DFT results

HSE06 run on ZrTi3C2 [P-3m1], neutral Ti vacancy, 36-atom cell (remark: doubtful: the average over energy may be far from the value at the Fermi level itself, and can even change the other way) finished: density of states N(E) averaged over approximately E_F ± 0.4 eV = 0.494 states/eV per atom
PBEsol run on scheelite-type NdAsO4 finished: lattice parameter a = 5.102 Å, c = 11.43 Å, D_calc = 6.320 g/cm³, mean nearest-neighbor separation = 1.826 Å, minimum interatomic distance = 1.709 Å; vs experiment: a = 5.105 Å (X-ray diffraction)
PBEsol run on wolframite-type ZnWO4, silicon replacing zinc (Si_Zn), 1-in-4 replacement finished: net μ_spin per cell = 1.966 μB, largest single-site spin moment (m_max) = 0.313 μB
PET-OMAD-S (machine-learned potential) run on Zn2Al3 [P-3m1], (11-20) surface, 9.8 Å film finished: surface energy = 0.99 J/m^2
r2SCAN run on SrZn11 [I41/amd], Cd substituting for Zn (site 1 of 3), 1 in 22 finished: substitutional energy = 0.00 eV
r2SCAN run on tetragonal Co1 Ga1 Pd1 Ti1 [I-4m2], neutral cobalt on the palladium site (Co_Pd), supercell size: 32 atoms (remark: doubtful: the average over energy may be far from the value at the Fermi level itself, and can even change the other way) finished: density of states N(E) averaged over approximately E_F ± 0.4 eV = 0.449 states/eV per atom
MACE-MPA-0+D3(BJ) (machine-learned potential) run on monoclinic Lu4 O7 S1 [Cm] finished: highest zone-center phonon frequency of the computed cell = 846.8 cm-1, ΔH_mix relative to LuO2 (C2/m) and LuS2 (C2/m) = 184.4 meV/atom
PBEsol run on monoclinic O8 Ta2 Zn3 [C2/c], germanium replacing zinc (Ge_Zn) (site 1 of 2), 1-in-6 replacement finished: calculated width of the largest electronic gap close to E_F = 2.407 eV, calculated E_LUMO − E_HOMO = 2.407 eV; vs experiment: undoped O8 Ta2 Zn3 (C2/c): band gap 4.5 eV (powder, UV-Vis diffuse reflectance)
PBEsol run on rhombohedral Cu1 In1 Sn1(11-20) surface [R-3m], 8.9 Å slab finished: surface energy = 0.68 J/m^2
MS-PBEl run on hexagonal B4 W1(10-10) surface [P63/mmc], 10.2 Å slab finished: work function = 5.24 eV
HISS run on rhombohedral Cu1 O1 S1 Sc1 [R-3m] finished: calculated smallest direct gap = 3.094 eV
PBEsol run on trigonal Mn2 Ni1 O9 Sr3 [P-3m1] finished: mean atomic volume = 10.8 Å³ per atom
LAK run on monoclinic C3 Ge1 Si1 [Cm] finished: density of states N(E) averaged over approximately E_F ± 0.4 eV = 0.119 states/eV per atom
r2SCAN+SOC run on Ti5Nb2Au [I4/mmm], neutral Ti vacancy (next to 8 Ti), 32-atom cell, from the pure elements (remark: doubtful: it includes the strain energy of another functional's geometry) finished: formation energy E_f = 1.34 eV
HSE06 run on tetragonal B1 Ba1 Rh1(101) surface [P4/nmm], 10.8 Å slab finished: work function = 3.13 eV
r2SCAN run on monoclinic ordered Sn2Ge0.5Si0.5C [Pm] finished: mean atomic volume = 22.5 Å³ per atom
PBEsol run on cubic Na1 O4 Pt3 [Pm-3n], tin replacing platinum (Sn_Pt), 1-in-12 replacement finished: density of states N(E) averaged over approximately E_F ± 0.4 eV = 0.165 states/eV per atom
r2SCAN+D3(BJ) run on Y2AlFeI2 [Cm] finished: density of states N(E) averaged over approximately E_F ± 0.4 eV = 0.472 states/eV per atom, degree of spin polarisation around E_F = -3.17 %, largest single-site spin moment (m_max) = 2.196 μB
PBEsol run on orthorhombic Ca1 La3 Se4 [Cmmm], sulfur replacing selenium (S_Se) (next to 2 Ca and 4 La), 1-in-16 replacement finished: density of states N(E) averaged over approximately E_F ± 0.4 eV = 0.510 states/eV per atom
LDA run on tetragonal Bi1 Ga2 Sb1 [P-4m2], phosphorus replacing bismuth (P_Bi), 1-in-8 replacement finished: calculated E_LUMO − E_HOMO = 0.000 eV
LAK run on orthorhombic Ga1 N1 O1 Zn1(010) surface [Pmc21], 5.6 Å slab finished: electron affinity = 4.10 eV
HSE03 run on monoclinic ordered Ba0.75Ca0.25 [C2/m], neutral barium vacancy (V_Ba) (site 1 of 3), supercell size: 32 atoms finished: density of states N(E) averaged over approximately E_F ± 0.4 eV = 1.501 states/eV per atom
HSE06 run on orthorhombic Nb1 Ta5 W6(001) surface [Immm], 20.4 Å slab finished: density of states N(E) averaged over approximately E_F ± 0.2 eV = 0.683 states/eV per atom
PBEsol run on C1 La6 Sb2, (111) slab, ca. 12 Å thick, in the ordered crystal's own setting, outermost La sites occupied by Y finished: work function = 3.49 eV
PBEsol run on Au1 Ta4, (001) slab, ≈11-Å-thick layer, film plane {110} in the underlying cubic frame, outermost Ta exchanged for Nb finished: calculated bandgap = 0.00 eV
PBEsol+SOC run on zinc-blende CdS [F-43m], Pt substituting for Cd, 1 in 16 (remark: doubtful: the moment doesn't fit the electron count, so bands are partly filled on this k-mesh) finished: net μ_spin per cell = 1.872 μB, largest single-site spin moment (m_max) = 0.821 μB, largest absolute orbital contribution to an atom's magnetic moment = 0.535 μB
HISS run on tetragonal Ag1 In2 Na1 Te4(100) surface [I-42m], 16.0 Å slab finished: electron affinity = 4.40 eV
LDA+SOC run on Cr2SbTe6 [P-31m] (remark: not the ground state) finished: density of states N(E) averaged over approximately E_F ± 0.2 eV = 0.471 states/eV per atom, largest single-site spin moment (m_max) = 2.537 μB, largest absolute orbital contribution to an atom's magnetic moment = 0.022 μB
PBEsol run on tetragonal Nb2 Ru1 Ta2(001) surface [I4/mmm], 16.3 Å slab finished: surface energy = 3.43 J/m^2
r2SCAN+SOC run on hexagonal Ag6 Ca1 La2 [P6/mmm], zirconium replacing lanthanum (Zr_La), 1-in-6 replacement finished: density of states N(E) averaged over approximately E_F ± 0.4 eV = 0.672 states/eV per atom
HSE06 run on hexagonal Au2 Ga1 Mg1(10-10) surface [P63/mmc], 11.4 Å slab finished: work function = 4.15 eV
r2SCAN run on Ti8Ir2AgAu [I4/mmm] finished: D_calc = 9.137 g/cm³, mean nearest-neighbor separation = 2.749 Å, lattice parameter a = 4.280 Å, c = 21.27 Å, avg. distance from Au to its 12 NNs = 2.919 Å, avg. distance from Ag to its 12 NNs = 2.919 Å